With AM05, we obtain for Au1 Ga1 Li2(1 1 0) in F$\bar{4}$3m (8.7 Å thick film) a mean density of states in a window of roughly ±0.2 eV centred on E$_{F}$ of 0.281 states/eV per atom.
Calculations on Si3SnGe2 in Cm with GGA-PBE yield a ΔE$_{f}$ of 0.09 eV per atom.
Calculations on substitutional C on the N site (next to 4 Sc and 2 Y) in N3 Sc2 Y1 in Cmcm (x_C = 8.33%) with PBE0 yield a calculated largest E$_{g}$ near the Fermi energy of 0.246 eV and a calculated energy separation between the highest filled and lowest empty states of 0.000 eV.
Calculations on 4H-SiC in P63mc with MS2 yield a calculated largest E$_{g}$ near the Fermi energy of 2.545 eV and a calculated energy separation between the highest filled and lowest empty states of 2.545 eV. When SiC (P63mc) is measured, the band gap is 3.23 eV (4H, indirect).
With GGA-PBE, we obtain for delta′-NbN(10$\bar{1}$0) in P6$_{3}$/mmc (7.7 Å thick film) a surface energy σ of 2.15 J/m2.
Calculations on Nb$_{2}$CSb MAX phase with GGA-PBEsol yield a cell volume per atom of 15.5 Å3/atom.
With GGA-PBE, we obtain for As2 Mn2 Sr1(11$\bar{2}$0) in P$\bar{3}$m1 (5.9 Å thick film) (remark: not the ground state) an electron work function of 3.23 eV.
Calculations on Co1 Ru1 Si2(1 0 0) in P2$_{1}$ (9.2 Å thick film) with r2SCAN meta-GGA yield a mean density of states in a window of roughly ±0.2 eV centred on E$_{F}$ of 0.424 states/eV per atom, an electron spin polarization in an energy window around E$_{F}$ of 5.13 % and a largest on-site spin moment of 0.678 μB.
Calculations on substitutional In on the Sn site in O4 Si1 Sn1 in Cmmm (doped at 1 in 4, biaxially strained by +1% in the (001) plane (tetragonal {001})) with GGA-PBEsol yield a cell parameter a of 6.338 Å, a lattice constant b of 6.501 Å, a c-axis length of 2.948 Å, an average of the 6 shortest interatomic distances from the doping site of 2.101 Å and a per-atom volume change ΔV/V$_{0}$ of 0.350 %.
With RPBE, we obtain for Rb substituting for Cs in vacancy-ordered double perovskite Cs2SnCl6 in Fm-3m (1 in 8) (remark: doubtful: it includes the strain energy of another functional's geometry) a ΔE$_{sub}$ of 0.28 eV.
Calculations on rock-salt CaSe(1 1 0) (8.4 Å thick film) with SevenNet-l3i5+D3(BJ) (machine-learned potential) yield a surface energy σ of 1.01 J/m2.
Calculations on C1 Hf1(11$\bar{2}$0) in P6$_{3}$mc (9.5 Å thick film) with MACE-MPA-0+D3(BJ) (machine-learned potential) yield a surface energy σ of 2.39 J/m2. Experimentally, C1 Hf1 (phase not stated) has a mean surface energy of 1.825 J/m² (1773 K, multiphase equilibrium).
Calculations on antiperovskite Ca$_{3}$NBi in Pm$\bar{3}$m with GGA-PBEsol yield a mass per unit volume of 4.997 g/cm3, a ⟨d$_{NN}$⟩ of 2.626 Å, a cell parameter a of 4.850 Å and a mean bond length at the Ca site for 2-fold coordination of 2.425 Å. Experimentally, Ca3NBi (Pm-3m) has a = 4.888 Å (powder X-ray diffraction).
With GGA-PBE, we obtain for substitutional P on the Si site in Ge5 Si1 in P6$_{3}$mc (substituted fraction x = 1/6) (remark: doubtful) a M$_{tot}$ per cell of 0.244 μB and a largest on-site spin moment of 0.016 μB.
With WC, we obtain for Co1 Cu4(1 0 0) in C2/m (7.3 Å thick film) a mean density of states in a window of roughly ±0.2 eV centred on E$_{F}$ of 0.882 states/eV per atom, an electron spin polarization in an energy window around E$_{F}$ of -56.81 % and a largest on-site spin moment of 1.579 μB.
Calculations on Cl16 Hf2 Ti1 Zr1 in P1 with PBE+D3(BJ) yield a formation energy referenced to the P$\bar{1}$ phases of HfZrCl$_{8}$ and HfTiCl$_{8}$ of 0.508 meV atom⁻¹.
Calculations on anhydrite (CaSO$_{4}$) with DFT-LDA yield a cell volume per atom of 12.2 Å3/atom. In the lab, CaSO4 (Cmcm) shows a volume of 12.76 Å³/atom (diffraction).
With PBE+D3(BJ), we obtain for the (111) surface of Cs2SnI6 in Fm-3m (20.0 Å film) an ionization potential of 5.56 eV. Measurements on Cs2SnI6 (Fm-3m) find an ionisation energy of 5.92 eV (approximate value, X-ray photoelectron spectroscopy).
Calculations on Ge1 Hf1 V1(0 0 1) in I4/mmm (21.6 Å thick film) with DFT-LDA yield a mean density of states in a window of roughly ±0.2 eV centred on E$_{F}$ of 0.652 states/eV per atom.
With GGA-PBE, we obtain for Tl2WCl6 in Fm-3m a cell parameter a of 10.07 Å. In experiments on it, a = 9.87 Å (diffraction).
With GGA-PBE, we obtain for Co2 Ge1 Si1(0 0 1) in P2$_{1}$ (9.1 Å thick film) an electron work function of 4.52 eV.
Calculations on a neutral Cr-on-Si antisite defect in a sheet of Cr1 Si1 Te3 (30 atoms per supercell) with GGA-PBE (remark: doubtful) yield an electron affinity of 4.80 eV.
With GGA-PBE, we obtain for As1 Bi4 I1 Te4(0 1 0) in C2/m (6.5 Å thick film) a ⟨d$_{NN}$⟩ of 2.939 Å, a slab thickness between the outermost nuclei of 4.819 Å and a separation of the closest pair of atoms of 2.442 Å.
Calculations on substitutional C on the N site in In1 N2 Sc1 in R$\bar{3}$m (substituted fraction x = 1/14) with GGA-PBEsol (remark: doubtful: the moment doesn't fit the electron count, so bands are partly filled on this k-mesh) yield a M$_{tot}$ per cell of 0.703 μB and a largest on-site spin moment of 0.133 μB.
With r2SCAN meta-GGA, we obtain for a neutral vacancy on the Hf sublattice (next to 3 C and 3 N) in C2 Hf3 N4 Ti3 in Cm (36 atoms per supercell) a mean density of states in a window of roughly ±0.4 eV centred on E$_{F}$ of 0.236 states/eV per atom.
With MACE-MPA-0+D3(BJ) (machine-learned potential), we obtain for thortveitite-type Cd$_{2}$As$_{2}$O$_{7}$(1 1 0) in C2/m (16.4 Å thick film) a surface energy σ of 0.56 J/m2.
Calculations on Au1 Sn3(1 1 0) in P4/mmm (8.4 Å thick film) with DFT-LDA (remark: doubtful: it includes the strain energy of another functional's geometry) yield a surface energy σ of 0.62 J/m2.
With GGA-PBE, we obtain for Si substituting for Ga (site 2 of 3) in InGaN2 in P3m1 (1 in 9) a calculated energy separation between the highest filled and lowest empty states of 0.000 eV.
Calculations on Cu2 Mg2 Sb1 Sn1(1 0 0) in Pmn2$_{1}$ (8.7 Å thick film) with r2SCAN meta-GGA yield an electron work function of 4.32 eV.
With GGA-PBE, we obtain for heazlewoodite (Ni$_{3}$S$_{2}$) a mean density of states in a window of roughly ±0.2 eV centred on E$_{F}$ of 0.426 states/eV per atom.
With PBE0@PBE, we obtain for the (010) surface of BeZn2S2Se in Imm2 (16.7 Å film) an ionization potential of 6.90 eV.
Calculations on Mg1 Te2 Zn1(1 1 0) in Pmc2$_{1}$ (11.6 Å thick film) with HSE06@PBE yield an electron affinity of 3.28 eV.